Calculated properties

| crystal | symmetry | system | functional | result | observed |
|---|---|---|---|---|---|
| As3Bi4Sn | R3m | - | r2SCAN | root-mean-square band velocity at EF 6.13 10⁵ m/s | - |
| GeS5Sc2 | Imm2 | - | r2SCAN | magnetization M 0.00 Bohr magnetons per atom | - |
| BiNb3SbTe5 | Fmm2 | temperature: 300 | Boltzmann equation in PET-MAD, on a structure that the potential relaxed and DFT didn't | relative coherence contribution to the lattice thermal conductivity at 300 K (BTE, machine-learned potential) 2.14 %; proportion of heat-carrying phonon scattering due to 4-phonon interactions at 300 K (Peierls-Boltzmann equation, machine-learning force field) 1.8 %; thermal-conductivity-weighted median phonon mean free path at 300 K from the BTE with a machine-learning interatomic potential 127.8 nm; BTE-calculated a-axis lattice thermal conductivity κL at T = 300 K using a machine learning potential (MLP) 6.25 W/m·K; κ_lat along the b axis at 300 K from the phonon Boltzmann equation with a machine-learned potential 6.67 W/m·K; lattice thermal conductivity along the c axis at 300 K (BTE, MLIP) 6.88 W/m·K | - |
| Pt2S6Sn | P-31m | temperature: 300, mass of: Sn, mass: 178.5 | Boltzmann equation in PET-MAD, on a structure that the potential relaxed and DFT didn't, with Sn's mass set to 178.5 | mean phonon thermal conductivity at 300 K from ML-potential Boltzmann transport with mass substitution on one element 20.53 W/m·K; isotopically pure κ_lat at 300 K (orientational average, phonon BTE, machine-learned force field, mass substitution on one element) 22.01 W/m·K; MLIP-BTE average phonon linewidth normalized by frequency at 300 K with mass substitution on one element 0.64 %; coherence fraction κC/κL at 300 K (MLIP, BTE, one element's mass changed) 0.98 %; 4ph share of the total scattering rate of heat-carrying phonons at 300 K (phonon BTE with an ML potential, mass substitution on one element) 3.6 %; phonon mean free path at 50% cumulative lattice thermal conductivity at 300 K (BTE, machine-learning potential, one element's mass changed) 111.7 nm | - |
| Ag6LiNaNi2O12Pd2 | R3 | temperature: 600, bands: hse06, carriers: electrons, doping: 19 | AMSET without the carriers' screening of phonons (r²SCAN's bands fitted to HSE06's, with spin-orbit coupling) | AMSET-calculated electron mobility μe at 600 K 31 cm²/Vs; electron mobility μe at 600 K along the second-highest-mobility axis (AMSET) 44 cm²/Vs; fraction of electron scattering due to polar phonons in the pure crystal at 600 K 80 %; polar optical phonon scattering rate of electrons in the pure crystal at 600 K 39.9 per ps; electron drift mobility μ computed using AMSET at a carrier density of 10¹⁹ cm⁻³ and 600 K 22 cm²/Vs; electron conductivity σn at 600 K (10¹⁹ electrons/cm³, AMSET) 35 S/cm | - |
| CdCu5Se4Sn2Te4 | P-42m | - | r2SCAN | E_form -0.28 eV/atom | - |
| B2Ba2CdO6 | Ccce | (001) facet | r2SCAN | γ_surf 0.33 J/m^2 | - |
| B4OsRe | Pmma | - | r2SCAN | V/N 9.0 Å³ per atom | - |
| Mn17Fe13O40 | P-1 | - | r²SCAN+U | bulk modulus 168 GPa | - |
| M-O4TaY | - | - | Boltzmann equation in r²SCAN | Wigner coherence term as a fraction of the total lattice thermal conductivity at 300 K (r2SCAN, Boltzmann transport) 7.09 %; anisotropy factor κ_lat(max)/κ_lat(min) at T = 300 K from the BTE with the r2SCAN meta-GGA 1.48; minimum principal component of κph(300 K) from the BTE at the r²SCAN level 4.37 W/m·K; r2SCAN BTE mode-averaged phonon linewidth normalized by frequency at 300 K 2.17 %; r²SCAN-calculated mean κph at 300 K 5.6 W/m·K | - |
| As2Fe2K | I4/mmm | - | r2SCAN | bulk modulus 36 GPa | bulk modulus = 40 GPa (tetragonal ThCr2Si2-type, powder, 300 K, high-pressure synchrotron XRD) |
| Ag9Al7MgSe16 | P-43n | - | r²SCAN+rVV10 | V/N 24.1 Å³ per atom | - |